First-principles data

HSE06+D3 gives monoclinic C2H6Zn (P2_1/c) a lattice constant b of 6.832 Å, a density of 1.767 g/cm³, a mean distance to the nearest neighbour of 1.187 Å, a β of the conventional cell of 119.5 °, a shortest distance from C to its first shell of neighbours of 1.093 Å and a longest distance from C to its first shell of neighbours of 1.094 Å. In the lab, it shows b = 7.497 Å (single crystal, 150 K, single-crystal X-ray diffraction, on the paper's own axes).

r2SCAN+D3(BJ) predicts that monoclinic C10F8 (P2_1/c) (under 1.5 GPa pressure) has a lattice constant b of 6.051 Å, a density of 2.295 g/cm³, a mean distance to the nearest neighbour of 1.338 Å, a shortest distance from F to its first shell of neighbours of 1.323 Å and a longest distance from F to its first shell of neighbours of 1.333 Å.

PBEsol predicts that monoclinic Ca2CoAu3 (C2/m) (remark: doubtful) has a lattice constant b of 5.520 Å and a β of the conventional cell of 122.9 °.

r2SCAN+D3(BJ) gives orthorhombic HfTe5 (Cmcm) (+3% [001] uniaxial strain) (remark: doubtful) a lattice constant b of 14.70 Å. When HfTe5 (Cmcm) is measured, a = 3.971, b = 14.499, c = 13.729 Å (295 K, powder diffraction, on the paper's own axes).